1. trigonal SnGeSi4 (P3m1), uniaxially strained by -0.75% along [1-100]: MACE-MPA-0 (machine-learned potential) lowest optical-branch frequency at the BZ center (negative for an imaginary mode) 67.84 1/cm
2. monoclinic GeSi3 (C2), biaxially strained by -3% in the (001) plane: MACE-MPA-0 (machine-learned potential) (remark: without LO-TO splitting) highest optical phonon frequency at Γ 443 1/cm [experiment: Si0.75Ge0.25 (diamond-type random alloy, Fd-3m): highest zone-centre phonon = 502 cm⁻¹ (film, 300 K, Raman scattering)]